First-principles data

derived from HSE06, and from the study of doping limits (r²SCAN, against HSE06's band edges) run on Ga2Ti2Sn2O9 (Pbam) finished: energy difference between the n-type and p-type doping limits = 0.15 eV
r²SCANh run on La16Ni7VO24F16 (P-1) finished: E_g (r2SCANh) = 1.61 eV
diffusion Monte Carlo on cohesion (with LDA's fixed nodes) run on c-boron phosphide finished: DMC atomization energy per atom = 5.21 eV/atom; vs expt.: cohesive energy 5.2 eV per atom (zincblende)
r2SCAN meta-GGA run on NdThTaSiO8 (C2) finished: density = 7.74 g/cm^3, E_compound − E_competing phases = 44 meV atom⁻¹
r²SCAN+rVV10 run on (30-34) ArXe35 surface (P-6m2) finished: surface formation energy = 0.07 J m-2
r2SCAN meta-GGA run on (110) AgAl2 surface (Fm-3m) finished: electron work function = 4.56 eV
r²SCAN, against HSE06's band edges run on BaSiSe3 (Pnma), Ag on Ba's site finished: donor transition level below the conduction band minimum = 2.45 eV, E_A − E_V for Ag = 0.41 eV
r²SCAN+rVV10 run on Li2CdGeS4 (Pmn21) finished: bulk modulus K = 45 GPa
r²SCAN+U run on Co3O4(OH)2 (Pnma) finished: modulus of elasticity in shear = 109 GPa, modulus of elasticity = 268 GPa
r2SCAN meta-GGA run on La5Si4 (P6/mmm) finished: mean atomic volume = 27.1 Å³ per atom; vs expt.: La5Si4 (P41212): volume 27.78 Å³/atom (diffraction)
r2SCAN meta-GGA run on ReIrAl3 (P3m1) finished: density = 9.60 g/cm^3, E_compound − E_competing phases = 324 meV atom⁻¹, cohesive energy per atom = 5.41 eV/atom, density of states at the Fermi level = 0.61 per eV per atom
r2SCAN meta-GGA run on Cu2MgSiO4 (Pmn21) finished: density = 4.52 g/cm^3, E_compound − E_competing phases = 181 meV atom⁻¹, cohesive energy per atom = 5.12 eV/atom
r2SCAN meta-GGA run on (11-1) Sr3IrO6 surface (P2_1/c) finished: surface formation energy = 1.09 J m-2
HSE06 with spin-orbit coupling run on AgBiO2 (C2/c) finished: HSE06 direct–fundamental gap difference including SOC = 0.00 eV, E_g(HSE06) − E_g(HSE06+SOC) = 0.05 eV
r2SCAN meta-GGA run on (0001) Cd4Ta2O9 surface (P-3c1) finished: ionization potential = 5.75 eV
HSE06 hybrid DFT run on IrSbS (Pca21) finished: calculated electronic band gap = 1.77 eV